DFT results

[GGA-PBEsol] Al2HgSe2Te2 in C2: computed lowest direct bandgap = 1.076 eV
[mBJ] Hf2In2O7 in C2/m, using the Sc2Hf2O7 cell parameters: computed lowest direct bandgap = 5.018 eV
[MN15-L] stannite-type Cu2HgSiTe4: computed lowest direct bandgap = 0.480 eV
[PBEsol+D3(BJ)] AlB2GaN4 in Amm2, -1.6% equibiaxial strain in (001): computed lowest direct bandgap = 3.221 eV
[AK13] CaCdSeTe2Zn in C2: computed lowest direct bandgap = 2.498 eV
[evGW0@r2SCAN] MoO8V2 in Cmm2, -2.25% [010] uniaxial strain: computed lowest direct bandgap = 3.066 eV
[MVS] AgK2NbO4 in I-4: computed lowest direct bandgap = 3.432 eV
[RS-DDH] Ac2YTl3Te6 in C2/m, +1% biaxial strain in the (010) plane: computed lowest direct bandgap = 2.174 eV
[HSE] scandium sesquiselenide in Pnma: computed lowest direct bandgap = 0.920 eV [lab value: Sc2Se3 (Fddd): band gap 2.13 eV]
[HSE06+D3(BJ)] GeSe4Sn in C2/m, +1.5% equibiaxial strain in (100): computed lowest direct bandgap = 0.933 eV
[r²SCAN] chalcopyrite silver indium ditelluride, under 1 GPa pressure: computed lowest direct bandgap = 0.602 eV [lab value: AgInTe2 (I-42d) at ambient pressure: smallest direct gap 1.12 eV (300 K, absorption)]
[HSE] Cd3HgS2Te2 in P3m1, using the HgZn3S2Te2 cell parameters: computed lowest direct bandgap = 0.620 eV
[r2SCAN+D4] rhombohedral perovskite lanthanum aluminum oxide, +1.6% equibiaxial strain in (10-10): computed lowest direct bandgap = 4.288 eV [lab value: unstrained LaAlO3 (perovskite, R-3c): band gap 5.6 eV]
[LDA] KScSeTe in R3m: computed lowest direct bandgap = 1.319 eV
[HSE] Al5GaN6 in P3m1: computed lowest direct bandgap = 4.601 eV
[AM05] GaN in R3m, at 2.5 GPa: computed lowest direct bandgap = 1.960 eV [lab value: GaN (wurtzite, P63mc) at ambient pressure: band gap 3.51 eV (2 K)]
[LDA] ClScSe in Pmmn: computed lowest direct bandgap = 1.127 eV
[evGW0@r2SCAN] hafnium dioxide in Pca21, -4.5% [001] uniaxial strain: computed lowest direct bandgap = 6.348 eV [lab value: unstrained HfO2 (phase not stated): smallest direct gap 5.9 eV]
[HSE06+D3(BJ)] BrIIn2 in P-1 (remark: doubtful: it relaxed to a cell whose proportions differ from the given one's by over 8%): computed lowest direct bandgap = 0.231 eV, hole effective mass (harmonic mean over directions) = 0.036 m0
[HSE] SrCuN in P42/mmc, on the lattice of CaCuN: computed lowest direct bandgap = 0.405 eV
[GGA-PBEsol] BiLu2O8P in C2: computed lowest direct bandgap = 1.461 eV
[TASK] CdMgSSe in P3m1, under 3 GPa pressure: computed lowest direct bandgap = 3.492 eV
[r²SCAN] Cs2LiSb in F-43m: computed lowest direct bandgap = 1.501 eV
[AM05] AlN2Sc in Pmmn, +3% uniaxial deformation along [100], cell otherwise fixed: computed lowest direct bandgap = 0.859 eV